{"compound": "SnZrHf2Pb4O12", "space_group": "Amm2, No. 38", "method": "PBEsol", "remark": "doubtful: the cell and its end members may not have kept one structure", "formation energy referenced to the Pmm2 phases of Pb2HfZrO6 and Pb2HfSnO6 [meV per atom]": -7.188}
{"compound": "C15 Zn2Zr", "space_group": "Fd-3m, No. 227", "system": "molybdenum on the zirconium site, site fraction 1/8", "method": "PBEsol", "energy of substitution [eV]": 0.73}
{"compound": "NiPt2Fe", "space_group": "P4/mmm, No. 123", "system": "copper on the nickel site, site fraction 1/8", "method": "LDA", "remark": "not the ground state", "energy of substitution [eV]": 0.18}
{"compound": "2H-WSSe", "space_group": "P63mc", "system": "sheet, 2 layers", "method": "r2SCAN", "remark": "doubtful", "VBM depth below vacuum [eV]": 5.86}
{"compound": "ZnCdMg2S3O", "space_group": "Pm, No. 6", "method": "PBEsol", "average distance d_avg from O to the 4 nearest atoms [angstrom]": 2.128, "average distance d_avg from S to the 4 nearest atoms [angstrom]": 2.408}
{"compound": "Bi2OS2", "system": "2D sheet", "method": "PBEsol", "E_vac − E_CBM [eV]": 4.15}
{"compound": "Zr4CN3", "space_group": "Pm-3m", "method": "PBEsol", "ΔHf [eV per atom]": -1.71}
{"compound": "AuCuTe", "space_group": "Cmcm, No. 63", "system": "(0 1 0) slab, 4.4 Å slab", "method": "PBEsol", "γ_surf [J/m^2]": 0.26}
{"compound": "Al5Ni2", "space_group": "R-3m, No. 166", "system": "(11-20) slab, 7.0 Å slab", "method": "LDA", "mean nearest-neighbour distance [angstrom]": 2.406, "slab thickness between the outermost nuclei [angstrom]": 5.655, "shortest interatomic distance [angstrom]": 2.284}
{"compound": "AlCuPt", "space_group": "Ima2, No. 46", "method": "RPBE", "remark": "doubtful: it includes the strain energy of another functional's geometry", "ΔHf [eV per atom]": -0.44}
{"compound": "RuSc", "system": "(110)-cut slab, t ≈ 9 Å, outermost Sc atoms replaced with Al", "method": "r2SCAN", "work function [eV]": 4.61}
{"compound": "MoZnBa2O6", "space_group": "Fm-3m, No. 225", "system": "nitrogen on the oxygen site, site fraction 1/24", "method": "PBE", "remark": "doubtful", "total magnetization of the cell [Bohr magnetons]": 1}
{"compound": "Ta2O5", "space_group": "Cmmm", "method": "HSE03", "calculated direct gap Eg,dir [eV]": 3.995, "observed": "Ta2O5 (Amm2): band gap = 4.0 eV (powder, diffuse reflectance)"}
{"compound": "laurionite-type HPbOBr", "system": "(1 0 0) slab, 10.9 Å slab", "method": "LAK", "VBM depth below vacuum [eV]": 6.88}
{"compound": "YScAl2N4", "space_group": "Cmmm", "method": "PBE", "volume per atom [A^3/atom]": 11.2}
{"compound": "Zn2Cd2SSe3", "space_group": "Pm, No. 6", "method": "PBE", "volume per atom [A^3/atom]": 25.6}
{"compound": "L12 Cu3Fe", "method": "EAM (force field)", "remark": "not the ground state", "Voigt–Reuss–Hill shear modulus [GPa]": 40.47, "VRH Young's modulus [GPa]": 110.0, "frequency of the highest optical mode at Γ in the computed cell [1/cm]": 273.2, "enthalpy of mixing ΔH_mix with respect to pure Fm-3m iron and Fm-3m copper [meV per atom]": 7.064, "Poisson's ratio (Voigt–Reuss–Hill average)": 0.359}
{"compound": "FeB-type YNi", "space_group": "Pnma", "system": "(010) surface, 6.1 Å film", "method": "PBEsol", "density of electronic states g(E) within roughly 0.2 eV on either side of the Fermi level [states/eV per atom]": 0.670}
{"compound": "LaTe3 (lanthanum tritelluride)", "system": "2D sheet", "method": "LDA", "work function [eV]": 5.64}
{"compound": "AlGa2In2As5", "space_group": "R3m, No. 160", "method": "HSE06", "calculated max. energy gap near EF [eV]": 0.580, "calculated electronic gap between occupied and empty levels [eV]": 0.580}
{"compound": "CaHF (calcium fluoride hydride)", "space_group": "F-43m, No. 216", "method": "r2SCAN", "calculated max. energy gap near EF [eV]": 5.170, "calculated electronic gap between occupied and empty levels [eV]": 5.170}
{"compound": "InAg3", "space_group": "P-3m1, No. 164", "method": "r2SCAN", "ΔHf [eV per atom]": 0.03}
{"compound": "AlGaLi2O4", "space_group": "C2/m, No. 12", "system": "(0 1 0) slab, 5.7 Å slab", "method": "revPBE+D3(BJ)", "calculated direct gap Eg,dir [eV]": 2.874}
{"compound": "BiSnSbTe4", "space_group": "R3m, No. 160", "method": "HSE06", "calculated direct gap Eg,dir [eV]": 0.494}
{"compound": "YGe3", "space_group": "Cmcm, No. 63", "system": "(0 0 1) slab, 5.8 Å slab", "method": "r2SCAN", "mean nearest-neighbour distance [angstrom]": 2.604, "slab thickness between the outermost nuclei [angstrom]": 4.137, "shortest interatomic distance [angstrom]": 2.444}
{"compound": "Cu3YBa2O8", "space_group": "P4/mmm, No. 123", "system": "europium on the barium site, site fraction 1/4", "method": "HSE03", "total magnetization of the cell [Bohr magnetons]": 3.373, "maximum local spin moment [Bohr magnetons]": 5.959}
{"compound": "monoclinic cobalt monogermanide", "system": "(1 0 0) slab, 5.8 Å slab", "method": "PBEsol", "work function [eV]": 4.25}
{"compound": "niobium iron antimonide half-Heusler", "system": "(1 1 0) slab, 4.2 Å slab", "method": "r2SCAN", "remark": "doubtful: so small a gap may close between the k-points", "calculated band gap [eV]": 0.05, "observed": "bulk NbFeSb (F-43m): band gap = 0.41 eV (room-temperature FTIR reflectance)"}
{"compound": "K3MgCd2F9", "space_group": "P-3m1", "method": "LDA", "remark": "doubtful: it includes the strain energy of another functional's geometry", "formation energy referenced to the Pm-3m phases of KMgF3 and KCdF3 [meV per atom]": -0.478}
{"compound": "HfPt2SSe5", "space_group": "Cm", "system": "sheet, 1 layer", "method": "LDA", "remark": "doubtful", "E_vac − E_CBM [eV]": 5.01}
{"compound": "Zr2SiGe", "space_group": "Pmn21", "system": "(100) surface, 11.5 Å film", "method": "PBEsol", "γ_surf [J/m^2]": 1.89}
{"compound": "stishovite (silicon(IV) oxide)", "system": "(0 0 1) slab, 12.1 Å slab", "method": "HSE06", "VBM depth below vacuum [eV]": 7.79, "observed": "SiO2 (amorphous): ionisation energy = 9.4 eV"}